## YTaN2O [#99], pressurized to 10 GPa
HSE06 results
calculated smallest direct gap: 2.196 eV
hole mass (harmonic mean over directions): 0.438 m_e
shear modulus (Hill average): 71.96 GPa
Young's modulus (Hill average): 192.9 GPa
elastic constant C11: 358.1 GPa
elastic constant C12: 159.8 GPa
observed: YTaN2O (alloy, Pnma) at ambient pressure: band gap 2.1 eV (diffuse reflectance)